With r2SCAN meta-GGA, we obtain for Zn2GeSe4 (I-42m) an ω_max(Γ) of the simulation cell of 277.1 1/cm. With GFN1-xTB (tight binding), we obtain for alpha-Sn (Fd-3m) (+3% biaxial strain in the (001) plane) an average volume per atom of 35.0 Å³ per atom. Measurements on unstrained Sn (Fd-3m) find a volume of 34.19 Å³/atom (diffraction). Calculations on ordered GeS0.2Se0.2Te0.6 (Cm) with PET-MAD-S 1.6 (machine-learned potential) yield a minimum optical phonon frequency ω_min at the Γ point (imaginary modes negative) of 40.73 1/cm. With rVV10, we obtain for CrIrSe (Cmcm) (on the lattice of CrIrTe) (remark: without LO-TO splitting) a top zone-centre optical mode of 311 1/cm. Calculations on AgAlSe2 (silver aluminium selenide) (P42/m) with MACE-MPA-0 (machine-learned potential) yield a minimum optical phonon frequency ω_min at the Γ point (imaginary modes negative) of 39.91 1/cm. With MACE-MPA-0 (machine-learned potential), we obtain for TaVN2 (Pmm2) an isotropic shear modulus μ (Hill approximation) of 129.0 GPa, a modulus of elasticity (Hill average) of 340.4 GPa, an isotropic Poisson ratio (VRH) of 0.320, a longitudinal wave velocity of the polycrystalline aggregate of 6.683 km s⁻¹, an aggregate shear-wave velocity VS of 3.442 km s⁻¹ and a Debye temperature (elastic) of 534.2 K. Calculations on LuCo2Ge2 (I4/mmm) (+1.5% uniaxial strain along [001]) with SCAN yield an average DOS within approximately ±0.2 eV of the Fermi level of 0.383 states/eV per atom. Calculations on ZrNbAl6 (C2/m) with HSE06 hybrid DFT (remark: doubtful: it includes the strain energy of another functional's geometry) yield a formation energy from the elements of -0.51 eV per atom. Calculations on AlB3N4 (Cm) (+0.8% uniaxial strain along [100]) with r2SCAN+rVV10 yield an average volume per atom of 8.5 Å³ per atom. With r2SCAN meta-GGA, we obtain for Mo2TiSi3 (Amm2) an average volume per atom of 14.2 Å³ per atom. With HSE06 hybrid DFT, we obtain for SrMnSn (P4/nmm) (remark: not the ground state) an average volume per atom of 29.2 Å³ per atom. Experiment gives it a volume of 27.89 Å³/atom (diffraction). With r2SCAN0, we obtain for NaLi2YAs2 (P-3m1) a calculated energy gap of 1.74 eV. Calculations on TaMo3C2N2 (P3m1) with PET-OMAD-S (machine-learned potential) yield a minimum optical phonon frequency ω_min at the Γ point (imaginary modes negative) of 111.5 1/cm. Calculations on palmierite-type Ba3Nb2O8 (-3% biaxial strain in the (10-10) plane) with HSE06 hybrid DFT yield a calculated energy gap of 6.18 eV. Calculations on ordered HgGaS1.5Se0.5 (Cm) with rVV10 yield an average DOS within approximately ±0.2 eV of the Fermi level of 0.437 states/eV per atom. With HSE06 hybrid DFT, we obtain for LuCuO2 (R-3m) an average volume per atom of 14.8 Å³ per atom. With HSE06+D3(BJ), we obtain for TaPt2S3Se3 (P3m1) (-2.4% uniaxial strain along [1-100], other dimensions held) an average DOS within approximately ±0.2 eV of the Fermi level of 0.190 states/eV per atom, a strain energy Es of 6.535 meV atom⁻¹ and a stress along the uniaxial loading direction (positive for tension) of -4.785 GPa. Calculations on BaMg2Cu2 (I4/mmm) (-1.5% uniaxial strain along [001]) with PET-OMat-S (machine-learned potential) yield an average volume per atom of 23.8 Å³ per atom. With HISS, we obtain for LuInAl2O6 (P-3m1) a calculated smallest valence-to-conduction band gap at the same k-point of 5.857 eV and a hole effective mass (harmonic mean over directions) of 1.554 m_e. With HSE06 hybrid DFT, we obtain for PtPdAgSb (F-43m) (remark: without LO-TO splitting) a top zone-centre optical mode of 151 1/cm. With HSE06+D3(BJ), we obtain for NbMoS4 (Pm) (remark: doubtful: the cell and its end members may not have kept one structure) an alloy formation enthalpy from the R3m parent compounds MoS2 and NbS2 of 8.700 meV atom⁻¹. Calculations on Ta10NiPt (C2/m) with DFT-LDA (remark: doubtful: it includes the strain energy of another functional's geometry) yield an alloy formation enthalpy from the Cmmm parent compounds Ta5Pt and Ta5Ni of 0.273 meV atom⁻¹. Calculations on AlB3P2As2 (P3m1) (-1% biaxial strain in the (0001) plane) with HSE06 hybrid DFT yield an average DOS within approximately ±0.2 eV of the Fermi level of 0.116 states/eV per atom. Calculations on tetragonal SrCuO2 (+0.8% biaxial strain in the (001) plane) with optPBE-vdW yield a minimum optical phonon frequency ω_min at the Γ point (imaginary modes negative) of 138.0 1/cm. With PET-MAD-S 1.6 (machine-learned potential), we obtain for Mg3Be3Se4Te2 (P3m1) a second-order elastic constant C44 of 19.97 GPa, an isotropic Poisson ratio (VRH) of 0.289, a longitudinal wave velocity of the polycrystalline aggregate of 4.571 km s⁻¹, an aggregate shear-wave velocity VS of 2.490 km s⁻¹ and a Debye temperature (elastic) of 288.0 K. Calculations on Pb5S2Se2Te (R3m) (+1% uniaxial strain along [0001]) with r2SCAN+rVV10 yield an average volume per atom of 28.9 Å³ per atom. Calculations on TaS2 (tantalum disulfide) (P-3m1) (on the lattice of TaSe2) with r2SCAN+D3(BJ) yield an average DOS within approximately ±0.2 eV of the Fermi level of 0.613 states/eV per atom and a mean Fermi speed of 4.747 10⁵ m/s. Calculations on Ba4PoTe3 (Pm-3m) with HSE06 hybrid DFT yield a calculated smallest valence-to-conduction band gap at the same k-point of 2.248 eV. With DFT (PBEsol), we obtain for LiMgPdSn-type CrFeCoGa (remark: doubtful; without LO-TO splitting) a top zone-centre optical mode of 295 1/cm. Calculations on Fe3Ge (Fm-3m) (-1.2% uniaxial strain along [111]) with r2SCAN+rVV10 yield a net spin moment of 1.76 Bohr magnetons per atom. Experimentally, unstrained Fe3Ge (Fm-3m) has a saturation moment per atom of 1.323 μB (saturation magnetisation). With rVV10, we obtain for ordered Ti0.5Zr0.5Se1.5Te0.5 (P3m1) (remark: without LO-TO splitting) a top zone-centre optical mode of 258 1/cm. Calculations on NiPt2Ag3Bi6 (R-3) with r2SCAN meta-GGA yield an average DOS within approximately ±0.4 eV of the Fermi level of 0.358 states/eV per atom, an ω_max(Γ) of the simulation cell of 155.0 1/cm and an alloy formation enthalpy from the P-3m1 parent compounds PtAgBi2 and NiAgBi2 of 1.059 meV atom⁻¹.